We ran PBE+U on cubic perovskite SnTiO₃ and found that its VRH shear modulus G is 86.92 GPa, its Hill Young's modulus EH is 223.1 GPa, its elastic stiffness c11 is 287.6 GPa, its elastic stiffness c12 is 113.5 GPa and its elastic stiffness c44 is 86.84 GPa.

We ran GGA-PBE on monoclinic SnSi₅C₆ in C2 and found that its effective mass of electrons is 0.29 m_0.

When monoclinic ordered Ta₁.₅Nb₀.₅O₅ in Pm is calculated with TPSS (remark: doubtful), the effective mass of electrons is 0.47 m_0.

When rhombohedral Sc₃AlO₆ in R3 is calculated with MACE-MPA-0 (machine-learned potential), the volume per atom is 11.1 Å3/atom.

We ran rigid-ion Morse (force field) on orthorhombic GeSi₂O₆ in C222 and found that its volume per atom is 14.9 Å3/atom.

We ran r²SCAN on hexagonal Cd₂Zn in P6₃/mmc (at p = 6 GPa) and found that its near-Fermi-level density of states (DOS, window half-width ≈ 0.2 eV) is 0.301 states/eV per atom.

We ran HSE03 on Y2ScGaN4 in R3m and found that its calculated VBM–CBM gap is 1.34 eV.

When cubic perovskite STO is calculated with HSE, the calculated VBM–CBM gap is 3.34 eV. When it is measured, the band gap is 3.2 eV (powder, photoelectrochemical photocurrent spectrum).

We ran PBE0 on monoclinic CaVAsO₆ in Cm and found that its calculated minimum direct band gap is 4.724 eV.

We ran GW (G0W0 from PBEsol) on monoclinic SnGeSSe in Pm and found that its calculated VBM–CBM gap is 0.84 eV.

We ran GGA-PBEsol on In2GaAlO4 in P-3m1 and found that its volume per atom is 12.2 Å3/atom.

We ran GGA-PBE on monoclinic Pt₂Ni₂Ga₃Al₃ in Pm (+3% (001) biaxial strain) and found that its distance from Ni to its farthest first-shell neighbor is 2.973 Å and its strain along the (001) plane normal is -2.337 %.

When hexagonal AlB₃N₃P in P6̄m2 is calculated with GGA-PBE (remark: doubtful: it includes the strain energy of another functional's geometry), the ΔEf is 1.46 eV per atom.

When triclinic cesium strontium chloride in P1 (using the CsSrBr₃ cell parameters) is calculated with GGA-PBE, the effective mass of electrons is 0.46 m_0.

We ran PET-MAD-S 1.6 (machine-learned potential) on tetragonal ordered Sn₀.₅Ge₁.₅Pb in I4̄m2 (+1.5% equibiaxial strain in (001), other strain components zero) and found that its strain energy per atom is 4.381 meV/atom and its mean biaxial stress (tension positive) is 1.462 GPa.

We ran GGA-PBEsol on rhombohedral ScCu₃Se₃ in R3̄ (at p = 15 GPa) and found that its directionally averaged hole effective mass (harmonic mean) is 0.284 m_0.

We ran LDA+SOC on CsCl-type IrAl and found that its Fermi-surface average of vF is 3.914 10⁵ m/s.

When ScBiAl2O6 in R3 (on the lattice of ScInAl2O6) is calculated with GGA-PBEsol, the mean nearest-neighbor separation is 1.925 Å and the mean bond length between the Bi site and its 6 nearest neighbours is 2.371 Å.

We ran GGA-PBEsol on WSO6 in P4/mmm (at 3 GPa) and found that its lattice parameter a is 3.688 Å, its length of lattice vector c is 6.985 Å, its density is 5.450 g/cm^3, its mean nearest-neighbor separation is 1.752 Å and its mean bond length between the S site and its 6 nearest neighbours is 1.762 Å.

When CdCuO2 in P4/mmm is calculated with GGA-PBE, the elastic stiffness c13 is 56.40 GPa, the elastic stiffness c33 is 177.7 GPa, the elastic stiffness c44 is 20.66 GPa and the Voigt-Reuss-Hill Poisson ratio ν_VRH is 0.344.

When hexagonal lithium aluminum oxide in P6₃/mmc is calculated with PBEsol+D3(BJ), the calculated VBM–CBM gap is 3.86 eV.

When orthorhombic HfTiV₂O₈ in Cmm2 (+2% equibiaxial strain in (010), other strain components zero) is calculated with r²SCAN, the mean nearest-neighbor separation is 1.909 Å, the min. V–1NN distance is 1.798 Å and the distance from V to its farthest first-shell neighbor is 2.108 Å.

When WNbAl10 in P312 is calculated with GGA-PBEsol (remark: doubtful), the near-Fermi-level density of states (DOS, window half-width ≈ 0.4 eV) is 0.295 states/eV per atom.

We ran SevenNet-l3i5 (machine-learned potential) on HfZr2TaO8 in Amm2 (remark: without LO-TO splitting) and found that its highest Γ-point phonon frequency is 598 cm⁻¹.

When monoclinic Ti₅CN₄ in C2/m (+1.5% [001]/[010] shear strain) is calculated with GFN1-xTB (tight binding), the strain energy per atom is 0.695 meV/atom and the shear stress is 1.592 GPa.

When cubic Hf₄Co₇Ge₆ in Im3̄m (+2.4% equibiaxial strain in (110), other strain components zero) is calculated with PET-OMat-S (machine-learned potential), the strain energy per atom is 19.78 meV/atom and the mean biaxial stress (tension positive) is 8.719 GPa.

We ran r²SCAN on hexagonal Laves phase TaCr₂ and found that its volume per atom is 13.7 Å3/atom. Experimentally, it has a volume of 14.11 Å³/atom (diffraction).

We ran MACE-MPA-0 (machine-learned potential) on L12 Fe₃Ni (+0.5% strain applied along the [001] axis) and found that its strain energy per atom is 0.048 meV/atom and its axial stress under uniaxial loading (tensile positive) is 0.268 GPa.

When HfVN2 in P4/mmm is calculated with MACE-MPA-0 (machine-learned potential), the bulk modulus B0 is 239 GPa.

When monoclinic InCrBr₃ in P2₁/c (-1.5% (001) biaxial strain) is calculated with r²SCAN+rVV10, the maximum site-projected spin moment is 3.783 μ_B.

We ran PBE+D3(BJ) on trigonal HgAgBrI in P3m1 (at p = 3 GPa) and found that its volumetric change is -10.10 %.

When tetragonal copper aluminum sulfide in I4̄2d (using the CuAlSe₂ cell parameters) is calculated with HSE, the calculated VBM–CBM gap is 2.36 eV. When unstrained CuAlS2 (chalcopyrite, I-42d) is measured, the band gap is 3.5 eV (298 K).